Computed values

Formula & Symmetry & System & measured & Functional & Result \\
\hline
Mo2Se3Te & P3m1 & +2.4% biaxial strain in the (0001) plane, other dimensions held & - & PBE+D3(BJ) & m$_e$* 0.69 m₀ \\
tetragonal NiFe & P4/nmm & +2% (110) biaxial strain & unstrained Fe0.5Ni0.5 (alloy, Fm-3m): saturation moment per atom = 1.69 μB (experimental value quoted from Swartzendruber et al.) & PBEsol & net magnetic moment μ 1.5 μB/atom \\